Computed values

[QSGW with the vertex] antiperovskite Ca3SnO [Pm-3m]: vertex-corrected QSGW band gap = 0.65 eV, Eg^dir (QSGW + vertex) = 0.65 eV
[QSGW with the vertex] silver gallium telluride [I4̄2d, #122]: vertex-corrected QSGW band gap = 1.52 eV, Eg^dir (QSGW + vertex) = 1.52 eV; vs experimental value: band gap = 1.32 eV, band gap = 1.35 eV (chalcopyrite)
[QSGW with the vertex] Ca2AlO3Br [P4/nmm]: vertex-corrected QSGW band gap = 7.91 eV, Eg^dir (QSGW + vertex) = 8.23 eV